Simulation summary

Experimentally, PtSb2 (Pa-3) has a highest zone-centre phonon of 202 cm⁻¹ (single crystal, 295 K, far-infrared reflectivity). With DFT-LDA, we obtain for pyrite-type PtSb2 (remark: without LO-TO splitting) a highest zone-center phonon frequency of 197 cm-1. With rigid-ion Morse (force field), we obtain for Ba2ZrTiO6 (barium zirconium titanium oxide) (space group Fm-3m, cubic) (-0.8% (110) biaxial strain) a volume of 13.6 Å³/atom.